Computed values

BaAuSb in P63/mmc, (10-12) surface by PBE → surface formation energy 0.5 J m⁻²
Ag(100)|MgO|MgO|NiO at −2% strain by PBE+U → work function Φ 3.65 eV, ordering energy ΔE 74.0 meV, work per unit area to separate the interface into two free surfaces 0.339 J m⁻²
Cu4Zn2Sc2S7 (copper zinc scandium sulfide) in P3m1 by r2SCAN → calculated density 4.37 g/cc, cohesive energy (E_coh) 4.21 eV atom⁻¹, D(E_F) 0.218 per eV per atom
ThAlGeSi in Cmcm by r2SCAN → magnetic moment 0.0 Bohr magnetons per atom
chalcopyrite BeSiAs2 by the study of doping limits (r2SCAN, against HSE06's band edges) → p-type Fermi-level pinning energy above the valence-band maximum -0.39 eV, E_C − E_F at the n-type doping limit 0.16 eV
calcium ferrite-type CaAl2O4 in Pnma by r2SCAN → V/N 9 Å3/atom [measured: CaAl2O4 (P21/c): volume 12.73 Å³/atom (diffraction)]
BaAuGa intermetallic in Pnma, (102) facet by r2SCAN → surface formation energy 0.6 J m⁻²
O3-sodium cobalt oxide in R-3m by r2SCAN → formation energy -1.6 eV atom⁻¹
300 °C-grown SnSe + 30% SnS alloy (anion share 1, Na dopant at 10^19.83 atoms/cm³) by VASP (PBEsol with hybrid band edges) (remark: in holes, at the solubility limit) → log10 doping limit (cm⁻³) 19.51
melilite-type Y2Be2GeO7 by r2SCAN → formation energy -3.1 eV atom⁻¹
carbon in Al10Ga26N36 by VASP (PBE+U) → trap level above the valence band edge 1.075 eV, base-10 logarithm of the hole capture coefficient -7.46 cm³/s, DLTS T_max 498 K, E_PL 2.36 eV
RhSbO4 in I41md by r2SCAN+rVV10 → calculated bandgap 0.8 eV
thortveitite-type Ca2As2O7 in C2/m by r2SCAN → V/N 14 Å3/atom
Pb4O3IF in P42/mnm by r2SCAN+rVV10 → formation energy -1.4 eV atom⁻¹
Li2Pt intermetallic in P6/mmm by PBE → formation energy -0.5 eV atom⁻¹
TlHfS2 (thallium hafnium sulfide) in P3m1 by r2SCAN+rVV10 → formation energy -1.3 eV atom⁻¹
Ir4Cd2B3 in Amm2 by r2SCAN+rVV10 → calculated density 14.38 g/cc, energy above the convex hull of competing phases 24 meV/atom, cohesive energy (E_coh) 5.99 eV atom⁻¹, D(E_F) 0.24 per eV per atom
LiZnPS4 in I-4 by r2SCAN → calculated bandgap 3.1 eV [measured: optical gap 3.38 eV (at an unstated temperature)]
ScInF6 (scandium indium fluoride) in R-3 by r2SCAN → calculated density 3.70 g/cc, energy above the convex hull of competing phases 1 meV/atom, cohesive energy (E_coh) 4.99 eV atom⁻¹
NiSi2 on Si, type A, 2/3 B in plane 0, doped to 3 × 10²⁰ cm⁻³ by our DFT code (PBE) → work per unit area to separate the interface into two free surfaces 2.43 J m⁻², depth of the Fermi level in the slab's own bands 0.00 eV, base-10 logarithm of the contact resistivity to n-type material -8.86 Ω cm², log₁₀ ρ_c,p -9.08 Ω cm²
Li2SrO2 (lithium strontium oxide) in P-3m1 by evGW0 → calculated bandgap 6.4 eV
PtPb in P63/mmc, (21-30) surface by r2SCAN+rVV10 → vacuum work function 4.4 eV
LaGdAc2O6 (lanthanum gadolinium actinium oxide) in Pm, O_i by r2SCAN → binding energy of a single interstitial O atom 0.15 eV, ΔV_rel(O_i) 18.2 Å^3, change in the cell's net magnetic moment due to a single oxygen interstitial 0.00 Bohr magnetons
Tl2CuScCl6 in R3 by r2SCAN+rVV10 → V/N 25 Å3/atom
BaRh2Ge2 in I4/mmm, (001) surface, another cut by r2SCAN → surface formation energy 0.9 J m⁻²
(0001) PaO2F surface in P-3m1, another cut by PBE (remark: may be polar) → surface formation energy 1.4 J m⁻²
NaYTiO4 in Pnma by r2SCAN → formation energy -3.3 eV atom⁻¹
Fe Σ5(210) GB with both P and Y by VASP (PBEsol) → grain boundary energy per unit area -0.855 J m⁻², segregation energy E_seg -1.46 eV per solute, excess volume per GB area ΔV/A 1.97 angstrom
LiSc2CCl2 in P-3m1, face: (0 0 1) by PET-OMat, on slabs that it relaxed and DFT didn't → mean surface energy γ of the equilibrium morphology, with slab geometries optimised by an ML potential alone 0.39 J m⁻², area fraction of the dominant facet family in the Wulff shape (slabs relaxed by MLIP only) 53 %, flatness of the equilibrium crystal shape from slabs relaxed only with a machine-learned interatomic potential 2.84, Wulff shape elongation (slabs relaxed with an MLIP only) 1, Wulff shape sphericity from slabs relaxed only with a machine-learned potential 0.72, percentage of {001} faces in the equilibrium morphology by area, from slabs optimized solely with a machine-learning force field 53 %
PaTe (protactinium telluride) in Pm-3m by r2SCAN+rVV10 → calculated bandgap 0.0 eV
Ag Σ5(310) GB with both O and Sc by our DFT code (PBE) → grain boundary energy per unit area -1.73 J m⁻², work per unit area to separate the interface into two free surfaces 1.05 J m⁻², excess volume per GB area ΔV/A 1.55 angstrom
400 °C-grown SnSe + 10% SnS alloy (anion share 0.85, Na dopant at 10^18.55 atoms/cm³) by our DFT code (r2SCAN) → base-10 logarithm of the hole concentration per cm³ 19.62, log₁₀ of the concentration of compensating charges in cm⁻³ 12.34